Calculated properties

* Au3AlGa2O6 in No. 12: PBEsol lowest zone-centre optic mode frequency (negative when imaginary) 99.99 cm^-1
* ordered Cs0.5K0.5NaTe in No. 99: HSE06 calculated E_gap 2.66 eV
* LaMoN3 in No. 26: r²SCANh calculated E_gap 2.00 eV
* moncheite (platinum ditelluride), biaxially strained by -1.6% in the (0001) plane: r2SCAN (remark: doubtful) cell volume per atom 26.2 Å³/atom; vs lab value: unstrained PtTe2 (P-3m1): volume = 24.43 Å³/atom (diffraction)
* Y2NiAuC in P4/mmm: PBEsol (remark: without LO-TO splitting) highest phonon wavenumber at q = 0 (without LO–TO splitting) 795 cm^-1
* BaNiZnF6 in No. 149: PBEsol ΔEf -2.62 eV atom⁻¹
* ordered GaP0.2As0.2Sb0.6 in No. 160, ε_[11-20] = +1.5%, uniaxial: r2SCAN calculated E_gap 0.00 eV
* SrPbAs in No. 63: HSE06 calculated E_gap 0.00 eV
* TiAgB in No. 63, biaxially strained by -1.2% in the (100) plane: r2SCAN cell volume per atom 12.4 Å³/atom
* Y4Si2N in No. 139: PBEsol N(E) within ~0.2 eV of EF 0.731 states/eV per atom, modulus of rigidity (Hill average) 50.70 GPa, E_Hill 128.3 GPa, c11 197.1 GPa, c12 30.17 GPa, c13 51.00 GPa
* Pr2Fe3CuB4 in No. 21: PET-OMat-S (machine-learned potential) modulus of rigidity (Hill average) 71.73 GPa, E_Hill 179.5 GPa, Poisson's ratio (Hill) 0.251, longitudinal acoustic velocity (polycrystalline average) 5.578 km/s, S-wave velocity of the polycrystalline material 3.215 km/s, elastic-constant Debye temperature TD 448.5 K
* quartz (silicon(IV) oxide) in No. 154, at p = 12 GPa: PET-OMat-S (machine-learned potential) cell volume per atom 10.8 Å³/atom; vs lab value: SiO2 (P3221) at ambient pressure: volume = 12.57 Å³/atom (diffraction)
* Sc5P4As in Immm: r2SCAN cell volume per atom 19.1 Å³/atom
* In3Al2P2As3 in R3m, +1% biaxial strain in the (0001) plane, other dimensions held: r2SCAN (remark: without LO-TO splitting) highest phonon wavenumber at q = 0 (without LO–TO splitting) 428 cm^-1
* ordered Ga1.5Al1.5BAs4 in No. 160: PET-MAD-S 1.6 (machine-learned potential) (remark: without LO-TO splitting) highest phonon wavenumber at q = 0 (without LO–TO splitting) 652 cm^-1
* SrTa2S4O2 in No. 5: RS-DDH calculated E_gap 2.84 eV